Computed values

According to DFT-r2SCAN, molybdenum phosphide (MoP) in Fm-3m, cubic has a density of 6.997 g/cm3, an average nearest-neighbour interatomic distance of 2.470 Å, a cell length a of 4.939 Å and a minimum distance from Mo to any other atom of 2.470 Å. Experiment gives MoP (P-6m2) a density of 7.34 g/cm³.

According to DFT-r2SCAN, wurtzite aluminum antimonide has a density of 4.191 g/cm3, an average nearest-neighbour interatomic distance of 2.672 Å, a cell length a of 4.354 Å, a c of 7.178 Å and a minimum distance from Al to any other atom of 2.672 Å. Experimentally, AlSb (cubic, F-43m) has a density of 4.26 g/cm³ (298 K).

At the DFT-r2SCAN level, Ni4PdPt3 in I4/mmm, tetragonal shows a density of 14.69 g/cm3, an average nearest-neighbour interatomic distance of 2.619 Å, a cell length a of 5.412 Å, a c of 7.152 Å and an average nearest-neighbor distance at the 12-coordinate Ni site of 2.648 Å.

At the DFT-r2SCAN level, In4Co4BiSb3 in P-43m (+1% uniaxial strain along [110]) shows a density of 8.847 g/cm3, an average nearest-neighbour interatomic distance of 2.655 Å, a d_min(Bi–first shell) of 2.743 Å, a first-shell Bi bond distance (max.) of 3.105 Å and a mean strain normal to the load axis of -0.322 %.

At the DFT-r2SCAN level, AuSn2 in Fm-3m, cubic shows a density of 9.498 g/cm3, an average nearest-neighbour interatomic distance of 2.911 Å, a cell length a of 6.722 Å and an average nearest-neighbor distance at the 8-coordinate Au site of 2.911 Å. In the lab, AuSn2 (Pbca) shows a density of 10.168 g/cm³ (296.9 K, specific gravity of alloy at this composition).

At the DFT-PBEsol level, InGaAl2N3Sb in Pm, monoclinic shows a density of 4.976 g/cm3, an average nearest-neighbour interatomic distance of 2.014 Å, a cell length a of 5.189 Å, a unit cell dimension b of 3.160 Å, a c of 8.189 Å and a β angle of the conventional unit cell of 90.97 deg.

At the DFT-PBEsol level, aluminum thiophosphate (AlPS4) in I-4, tetragonal shows a density of 2.351 g/cm3, an average nearest-neighbour interatomic distance of 2.092 Å, a cell length a of 5.529 Å, a c of 8.606 Å and an average S-site bond length (first coordination sphere) of 2.055 Å.

According to DFT-r2SCAN, PbSi7 in P3m1, trigonal has a density of 3.789 g/cm3, an average nearest-neighbour interatomic distance of 2.394 Å, a cell length a of 3.940 Å, a c of 13.17 Å and an average nearest-neighbor distance at the 4-coordinate Pb site of 2.585 Å.

At the DFT-HSE06 level, Mg2Zn3Se3Te2 in R3m, rhombohedral shows a density of 4.543 g/cm3, an average nearest-neighbour interatomic distance of 2.553 Å, a cell length a of 4.228 Å and an average nearest-neighbor distance at the 4-coordinate Mg site of 2.653 Å.

According to DFT-r2SCAN, FeCuZn6 in P4/mmm, tetragonal (remark: not the ground state) has a density of 8.091 g/cm3, an average nearest-neighbour interatomic distance of 2.645 Å, a cell length a of 3.745 Å, a c of 7.487 Å and an average nearest-neighbor distance at the 12-coordinate Fe site of 2.651 Å.

At the DFT-PBEsol level, Ba4ZnCdAs4 in Cm, monoclinic shows a density of 5.575 g/cm3, an average nearest-neighbour interatomic distance of 2.882 Å, a cell length a of 17.00 Å, a unit cell dimension b of 4.494 Å, a c of 8.007 Å and a β angle of the conventional unit cell of 91.44 deg.

At the DFT-r2SCAN level, RbHgBiBr5Cl in P1, triclinic shows a density of 4.489 g/cm3, an average nearest-neighbour interatomic distance of 2.825 Å, a cell length a of 7.260 Å, a unit cell dimension b of 7.298 Å, a c of 7.430 Å and an average distance d_avg from Br to the 2 nearest atoms of 2.851 Å.

At the DFT-r2SCAN level, indium monoselenide (InSe) in Pnnm, orthorhombic shows a density of 5.812 g/cm3, an average nearest-neighbour interatomic distance of 2.649 Å, a cell length a of 4.843 Å, a unit cell dimension b of 11.05 Å, a c of 4.140 Å and an average nearest-neighbor distance at the 3-coordinate Se site of 2.676 Å. In the lab, InSe (phase not stated) shows a density of 5.55 g/cm³.

At the DFT-r2SCAN level, Ba3Cu2AgO6 in C2/m shows a density of 6.565 g/cm3, an average nearest-neighbour interatomic distance of 2.163 Å, a cell length a of 9.480 Å, a unit cell dimension b of 5.767 Å, a c of 6.898 Å and a β angle of the conventional unit cell of 94.60 deg.

At the DFT-r2SCAN level, ordered Mg0.25Zn1.75Ge in P-43m, cubic shows a density of 5.920 g/cm3, an average nearest-neighbour interatomic distance of 2.587 Å, a cell length a of 6.006 Å, an average distance d_avg from Mg to the 4 nearest atoms of 2.644 Å and an average distance d_avg from Zn to the 4 nearest atoms of 2.595 Å.

According to DFT-r2SCAN, Zr2AlSi2 in Immm, orthorhombic has a density of 5.137 g/cm3, an average nearest-neighbour interatomic distance of 2.579 Å, a cell length a of 3.868 Å, a unit cell dimension b of 5.605 Å, a c of 7.921 Å and an average nearest-neighbor distance at the 15-coordinate Zr site of 3.105 Å.

According to DFT-r2SCAN, ScHfTi4 in P-6, hexagonal has a density of 5.993 g/cm3, an average nearest-neighbour interatomic distance of 2.924 Å, a cell length a of 5.295 Å, a c of 4.734 Å, an average distance d_avg from Ti to the 12 nearest atoms of 2.999 Å and an average distance d_avg from Hf to the 12 nearest atoms of 3.013 Å.

At the DFT-r2SCAN level, LaRh2Li4 in I4/mmm, tetragonal shows a density of 5.502 g/cm3, an average nearest-neighbour interatomic distance of 2.595 Å, a cell length a of 6.499 Å, a c of 5.322 Å and an average nearest-neighbor distance at the 9-coordinate Li site of 2.710 Å.

At the DFT-r2SCAN level, TiMoCu2Ge4 in P4mm shows a density of 7.979 g/cm3, an average nearest-neighbour interatomic distance of 2.540 Å, a cell length a of 3.640 Å, a c of 8.820 Å and an average nearest-neighbor distance at the 12-coordinate Mo site of 2.823 Å.

According to DFT-r2SCAN, K3ScNb2O8 in P-3m1, trigonal has a density of 3.461 g/cm3, an average nearest-neighbour interatomic distance of 2.035 Å, a cell length a of 5.929 Å, a c of 7.502 Å and an average nearest-neighbor distance at the 6-coordinate Sc site of 2.117 Å.

At the r2SCAN+D3(BJ) level, AsP3Te6 in Cm, monoclinic shows a density of 5.591 g/cm3, an average nearest-neighbour interatomic distance of 2.603 Å, a cell length a of 14.52 Å, a unit cell dimension b of 3.899 Å, a c of 9.809 Å and a β angle of the conventional unit cell of 92.93 deg.

According to DFT-PBEsol, Y2PtCu in Amm2, orthorhombic has a density of 8.553 g/cm3, an average nearest-neighbour interatomic distance of 2.806 Å, a cell length a of 4.372 Å, a unit cell dimension b of 3.762 Å, a c of 10.30 Å and an average nearest-neighbor distance at the 7-coordinate Y site of 2.939 Å.

According to DFT-HSE06, ordered Mg0.75Zn0.25Te in P-43m, cubic has a density of 4.136 g/cm3, an average nearest-neighbour interatomic distance of 2.726 Å, a cell length a of 6.386 Å and an average nearest-neighbor distance at the 4-coordinate Zn site of 2.687 Å.

At the DFT-HSE06 level, CsSiO6I in P312 shows a density of 4.464 g/cm3, an average nearest-neighbour interatomic distance of 1.948 Å, a cell length a of 4.887 Å, a c of 6.904 Å and an average nearest-neighbor distance at the 6-coordinate Si site of 1.798 Å.

According to DFT-r2SCAN, L12 TaRh3 in Pm-3m has a density of 14.10 g/cm3, an average nearest-neighbour interatomic distance of 2.732 Å, a cell length a of 3.864 Å and an average nearest-neighbor distance at the 12-coordinate Rh site of 2.732 Å. In experiments on TaRh3 (Pm-3m), a = 3.86 Å.

At the DFT-r2SCAN level, MnAlO3 in R-3, rhombohedral (remark: not the ground state) shows a density of 4.625 g/cm3, an average nearest-neighbour interatomic distance of 1.891 Å, a cell length a of 4.912 Å, a c of 13.39 Å and an average nearest-neighbor distance at the 6-coordinate Mn site of 2.028 Å.

At the DFT-r2SCAN level, Sc4P3Se in I4/mmm, tetragonal shows a density of 3.818 g/cm3, an average nearest-neighbour interatomic distance of 2.642 Å, a cell length a of 5.347 Å, a c of 10.70 Å and an average nearest-neighbor distance at the 6-coordinate Sc site of 2.675 Å.

At the DFT-r2SCAN level, germanium dioxide (GeO2) in I-4m2, tetragonal shows a density of 3.385 g/cm3, a cell length a of 9.017 Å and a c of 5.050 Å. Experiment gives GeO2 (phase not stated) a density of 4.228 g/cm³ (298 K).

At the DFT-r2SCAN level, CsRbThPbS4 in P2/m shows a density of 5.207 g/cm3, an average nearest-neighbour interatomic distance of 2.983 Å, a cell length a of 7.499 Å, a unit cell dimension b of 4.279 Å, a c of 8.162 Å and a β angle of the conventional unit cell of 106.9 deg.

At the DFT-r2SCAN level, CaZn2O3 in P31m, trigonal shows a density of 4.489 g/cm3, an average nearest-neighbour interatomic distance of 2.001 Å, a cell length a of 5.930 Å, a c of 5.316 Å and an average nearest-neighbor distance at the 4-coordinate Ca site of 2.200 Å.

At the DFT-r2SCAN level, Tl2GeSeTe in P21/m, monoclinic shows a density of 7.194 g/cm3, an average nearest-neighbour interatomic distance of 2.791 Å, a cell length a of 8.859 Å, a unit cell dimension b of 4.231 Å, a c of 9.156 Å and a β angle of the conventional unit cell of 112.3 deg.

At the DFT-r2SCAN level, rock salt magnesium selenide (+3.6% uniaxial strain along [001]) shows a density of 4.103 g/cm3, an average nearest-neighbour interatomic distance of 2.715 Å, a d_min(Se–first shell) of 2.715 Å, a first-shell Se bond distance (max.) of 2.835 Å and a mean strain normal to the load axis of -0.755 %. Measurements on unstrained MgSe (rock salt, Fm-3m) find a density of 4.21 g/cm³.